Simulation summary

We ran r2SCAN meta-GGA on HfSn2O6(101) in Pmma, orthorhombic and found that its surface energy is 1.49 J/m².
When NaFe2(AsO4)(SO4)2 in P-1, triclinic is calculated with r2SCAN+rVV10, the energy of formation is -1.62 eV per atom.
We ran r2SCAN+rVV10 on Ba3CoO5 in P4/ncc and found that its net moment is 0.00 μB per atom.
We ran r2SCAN meta-GGA on MnCo2Ir6 in Cmcm, orthorhombic and found that its volume is 13.4 Å³ per atom.
When Ta4SiTe4 in Pbam, orthorhombic is calculated with r2SCAN meta-GGA, the density is 8.35 g/cm³, the energy above competing phases is -101 meV/atom, the cohesive energy is 5.66 eV/atom and the states at Fermi level is 0.05 per eV per atom.
When LiMgPtAl(111) in F-43m, cubic is calculated with r2SCAN meta-GGA, the surface energy is 1.01 J/m².
When Pt2Zn(001) in Pmma, orthorhombic is calculated with DFT (PBEsol), the work function is 5.32 eV.
We ran r2SCAN+rVV10 on KNbTe2 in P31m, trigonal and found that its density is 5.50 g/cm³, its energy above competing phases is 56 meV/atom and its cohesive energy is 3.95 eV/atom.
We ran r2SCAN meta-GGA on Mg2CdZn2Te5 in I-4m2, tetragonal and found that its electronic permittivity by r2SCAN is 6.47.
We ran r2SCAN meta-GGA on TaNi2 in I4/mmm and found that its energy of formation is -0.32 eV per atom.
When Nb4WO13 in P1, triclinic (compare: mixture) is calculated with DFT-LDA, the computed band gap in LDA is 1.76 eV.
When strontium metaniobate in Pbcn, orthorhombic is calculated with HSEsol, the computed least direct gap is 5.41 eV, the density is 5.23 g/cm³ and the energy above competing phases is 18 meV/atom. In the lab, SrNb2O6 (P21/c) shows a band gap of 4.18 eV (powder, UV-vis diffuse reflectance absorption edge). In the lab, SrNb2O6 (monoclinic, P21/c) shows a density of 5.11 g/cm³ (298 K).
We ran r2SCAN+U on LiCoP2O7 in P21 and found that its largest atomic moment is 3.06 μB, its magnetisation is 0.00 T and its lead of parallel spins over the best other order is -16 meV per magnetic atom.
When interstitial H in TiNbMoN3 in R3 is calculated with r2SCAN meta-GGA, the binding energy of one added H atom is -0.97 eV, the volume that one added H atom takes up is 2.4 Å³ and the change of the cell's net moment with one H atom added is 0.00 μB.
We ran RPBE on PrNi7(001) in C2/m, monoclinic and found that its adsorption energy of O by RPBE is -0.85 eV.
When Ba3Zr2S7 in C2, monoclinic is calculated with HSE06 hybrid DFT, the computed band gap is 1.51 eV. In the lab, Ba3Zr2S7 (P42/mnm) shows a band gap of 1.28 eV (single crystal, 295 K, photoluminescence peak).